Computed values

| formula | symmetry | experiment | method | remark | atomic volume [Å^3/atom] |
|---|---|---|---|---|---|
| Fe2GeO4 | Fd-3m | volume 10.63 Å³/atom (diffraction) | PBEsol | - | 10.3 |
| CaB4O7 | P21/c | - | HSE06 | - | 10.0 |
| Cd₄As₂Br₃ | #205 | volume 27.95 Å³/atom (150 K, diffraction) | r2SCAN+rVV10 | - | 27.9 |
| C15 ZrZn2 | Fd-3m | volume 16.86 Å³/atom (diffraction) | r2SCAN+D4 | - | 16.4 |
| CdCl2-type iron(II) chloride | - | volume 21.91 Å³/atom (diffraction) | rVV10 | - | 21.0 |
| HfAu₃ | #59 | - | BEEF-vdW | - | 18.8 |
| spessartine (Mn₃Al₂Si₃O₁₂) | - | volume 9.78 Å³/atom (156 K, diffraction) | BEEF-vdW | - | 10.2 |
| erbium orthophosphate | #141 | volume 11.73 Å³/atom (diffraction) | B3LYP | - | 11.9 |
| B2 TiOs | Pm-3m | volume 14.61 Å³/atom (diffraction) | r2SCAN+rVV10 | - | 14.5 |
| Sr₂Si₅N₈ | #31 | - | B3LYP | - | 12.3 |
| Cs₂Ba₃(P₂O₇)₂ | #19 | volume 17.60 Å³/atom (296 K, diffraction) | PBEsol | - | 17.5 |
| D024 TiPd₃ | #194 | TiPd3 (Pm-3m): volume 13.94 Å³/atom (diffraction) | PBE0 | - | 14.7 |
| rhombohedral Sb2Te3 | R-3m | volume 31.24 Å³/atom (diffraction) | rVV10 | - | 34.4 |
| sodium trititanate | #11 | volume 12.16 Å³/atom (diffraction) | LDA | - | 11.6 |
| Cu₃CdTi₄O₁₂ | #204 | volume 10.09 Å³/atom (diffraction) | r2SCAN+D3 | - | 10.0 |
| Ba4Ru3O10 | Cmce | - | HSE06 | - | 14.7 |
| B33 HfPt | Cmcm | HfPt (Pm-3m): volume 16.85 Å³/atom (diffraction) | PBE | - | 18.9 |
| foordite tin niobate | - | volume 12.87 Å³/atom (diffraction) | PBE | - | 13.4 |
| beta-selenium tetrachloride | - | volume 27.18 Å³/atom (diffraction) | rev-vdW-DF2 | - | 26.6 |
| cubic cesium calcium chloride | - | - | vdW-DF3-opt2 | - | 30.6 |
| Sn2Ta2O7 | Fd-3m | volume 13.04 Å³/atom (diffraction) | revPBE+D3 | - | 13.8 |
| orthorhombic germanium(IV) sulfide | #43 | volume 24.82 Å³/atom (diffraction) | revTPSS | it relaxed far from the starting structure | 28.9 |
| wadeite-type potassium tetrasilicate | - | volume 12.00 Å³/atom (diffraction) | PET-OMat (a learned potential that was trained on PBE), at its own relaxed structure and not DFT's | - | 12.5 |
| Fe2P-type Pt₂Ge | - | - | HSE06+D3 | - | 14.7 |